Computed values

Task: estimate the r²SCAN result for a neutral silicon-on-vanadium antisite defect (Si_V) in SiTaV (P-62m, No. 189) (27-atom supercell).
Answer: density of states within about 0.4 eV of the Fermi energy 0.537 states/eV per atom, spin polarization P close to the Fermi level -16.07 %, net magnetic moment of the simulation cell (spin only) 7.794 μB and largest on-site spin moment 1.131 μB

Q: What does HISS+SOC give for the Cu2Ga2MgSc(11-20) surface (P-3m1, No. 164) (4.2-Å-thick slab) (remark: doubtful: it includes the strain energy of another functional's geometry)?
A: The γ_surf is 1.35 J m-2.

Q: What does PET-MAD-S 1.6 (machine-learned potential) give for the F7RbTl2(100) surface (Cmmm, No. 65) (3.4-Å-thick slab)?
A: The γ_surf is 0.47 J m-2.

Q: What does r²SCAN give for CrO4Sm (I4_1/amd, No. 141)?
A: The volume is 14.1 Å³/atom.
Experiment gives it a volume of 13.88 Å³/atom (diffraction).